SnHf₂ [I4/mmm]
functional: PET-OMAD-S (machine-learned potential)
cell volume per atom: 21 Å^3/atom

CsCl-type TlLa [Pm3̄m]
functional: r²SCAN
cell volume per atom: 31 Å^3/atom
lab value: volume = 30.49 Å³/atom (diffraction)

Fe₂Cs₂IBr₅ [Cm]
functional: GGA-PBEsol
cell volume per atom: 35 Å^3/atom

SnGe₈C [Cm]
functional: HSE
cell volume per atom: 21 Å^3/atom

MoN2 [P-6m2]
functional: PET-OMat-S (machine-learned potential)
cell volume per atom: 10 Å^3/atom

SnAsSe₃ [R3m]
functional: r2SCAN+D3(BJ)
cell volume per atom: 24 Å^3/atom

NiRh₃Ru₄ [P6̄m2]
functional: GGA-PBEsol
cell volume per atom: 13 Å^3/atom

K₂CsBr₃ [Immm]
functional: r2SCAN+D4
cell volume per atom: 40 Å^3/atom

RhSc₃Y₃Si₂ [P6̄2m]
functional: r²SCAN
cell volume per atom: 23 Å^3/atom

Al₂AuBaGe [I4mm]
functional: r²SCAN
cell volume per atom: 22 Å^3/atom

BaLi₂AsP [Fmm2]
functional: r2SCAN-L
cell volume per atom: 21 Å^3/atom

Ga₂Zr₈BC [P422]
functional: DFT-LDA
cell volume per atom: 17 Å^3/atom

Sc4BBi2 [I4/mmm]
functional: GGA-PBEsol
cell volume per atom: 22 Å^3/atom

ScGaO3 [P63/mmc]
functional: MACE-MPA-0 (machine-learned potential)
cell volume per atom: 11 Å^3/atom

TiKO₆I [P312]
functional: SevenNet-l3i5 (machine-learned potential)
cell volume per atom: 16 Å^3/atom

Al₃Ru [P4₂/mnm]
functional: HSE
cell volume per atom: 17 Å^3/atom